DFT results

Task: estimate the HSEsol result for a sheet of GaHO2.
Answer: electron affinity 2.6 eV

Task: estimate the MACE-MPA-0 (machine-learned potential) result for intermetallic ScAu2 (I4/mmm, No. 139).
Answer: formation energy -0.8 eV/atom
Experiment gives it a formation enthalpy of -250.2 kJ/mol (high-temperature direct synthesis calorimetry).

Q: What does MACE-MPA-0 (machine-learned potential) give for intermetallic NbMoAl6 (Cmmm, No. 65)?
A: The volume is 15 Å³/atom.

Q: What does rVV10 give for the titanium molybdenum sulfide TiMo3S8 (P-6m2, No. 187)?
A: The bulk modulus is 55 GPa.

Q: What does r2SCAN give for HgSnSeTe (Pmm2, No. 25) (-3% uniaxial strain along [001])?
A: The lattice constant a is 4.471 Å, the lattice constant b is 5.795 Å, the lattice constant c is 4.424 Å, the density is 7.619 g/cm³, the mean distance to the nearest neighbour is 2.851 Å and the shortest distance from Sn to its first shell of neighbours is 2.898 Å.

Task: estimate the PBE result for a sheet of GeCrTe3 (+1.2% biaxial strain in its plane).
Answer: largest spin moment on one atom 3.073 μB, energy relative to the unstrained cell 2.430 meV/atom and mean in-plane stress, positive in tension 0.814 N/m

Q: What does PBE give for rutile NbO2?
A: The density of states within about 0.2 eV of the Fermi level is 0.517 states/eV per atom.

Q: What does PBEsol give for the zirconium molybdenum nitride ZrMoN2 (P-6m2, No. 187)?
A: The lattice constant a is 2.980 Å, the lattice constant c is 5.571 Å, the density is 8.337 g/cm³, the mean distance to the nearest neighbour is 2.179 Å, the shortest distance from Mo to its first shell of neighbours is 2.142 Å and the longest distance from Mo to its first shell of neighbours is 2.142 Å.

Q: What does LDA give for Lu2SiGe (Pmn21, No. 31) (on the lattice of Ce2SiGe)?
A: The density of states within about 0.2 eV of the Fermi level is 0.457 states/eV per atom.

Q: What does PBE give for the titanium vanadium silicide TiVSi4 (F222, No. 22) (-1% biaxial strain in the (100) plane)?
A: The volume is 13 Å³/atom.

Task: estimate the PBEsol result for GeSi2N4 (P21/m, No. 11) (-3% biaxial strain in the (001) plane).
Answer: longest distance from Ge to its first shell of neighbours 1.831 Å and strain normal to the (001) plane 2.247 %

Q: What does PBE+D3(BJ) give for the copper tin oxide CuSnO2 (Imma, No. 74) (on the lattice of CdSnO2)?
A: The largest spin moment on one atom is 0.535 μB.

Task: estimate the r²SCAN+D3(BJ) result for Al2Ga6TeSe7 (P3m1, No. 156) (at 8 GPa).
Answer: volume 22 Å³/atom

Q: What does SevenNet-0 (machine-learned potential) give for the magnesium zinc oxide MgZnO2 (P-4m2, No. 115) (at 4 GPa)?
A: The volume is 12 Å³/atom.

Task: estimate the LDA result for Hg2SSe (Amm2) (at 1 GPa).
Answer: density of states within about 0.2 eV of the Fermi level 0.419 states/eV per atom and mean Fermi velocity 5.525 10⁵ m/s

Task: estimate the SevenNet-l3i5 (machine-learned potential) result for BaGeZr2O6 (Pmm2, No. 25).
Answer: volume 15 Å³/atom

Task: estimate the PBE result for the gold arsenide AuAs3 (P4/mmm, No. 123) (remark: doubtful).
Answer: density of states within about 0.2 eV of the Fermi level 0.433 states/eV per atom and mean Fermi velocity 11.11 10⁵ m/s

Q: What does PBE+U give for Mn4O3F5 (Imm2, No. 44)?
A: The magnetic moment is 1.4 μB/atom.

Q: What does PBE0@PBE give for alpha-Si3N4?
A: The theoretical band gap is 6.9 eV.
In experiments on Si3N4 (P31c), the optical gap is 5.6 eV (powder, diffuse reflectance edge).

Q: What does PBEsol give for intermetallic CoPt2Ni (Cmmm, No. 65) (+1.5% biaxial strain in the (100) plane) (remark: not the ground state)?
A: The lattice constant a is 5.300 Å, the lattice constant b is 7.274 Å, the lattice constant c is 2.724 Å, the density is 16.06 g/cm³, the mean distance to the nearest neighbour is 2.630 Å and the shortest distance from Pt to its first shell of neighbours is 2.630 Å.

Q: What does PBE give for Co2NiCu (Pmm2) (-3.6% biaxial strain in the (001) plane)?
A: The theoretical band gap is 0.0 eV.

Task: estimate the PBE+D3(BJ) result for MoTiSe2S2 (P-6m2, No. 187) (-2% biaxial strain in the (0001) plane).
Answer: volume 18 Å³/atom

Q: What does PBE give for intermetallic HfNi12Ga3 (P4/mmm, No. 123)?
A: The formation energy is -0.3 eV/atom.

Q: What does LDA give for the scandium indium aluminum arsenide ScInAl2As4 (I4/mmm, No. 139)?
A: The density of states within about 0.2 eV of the Fermi level is 0.408 states/eV per atom.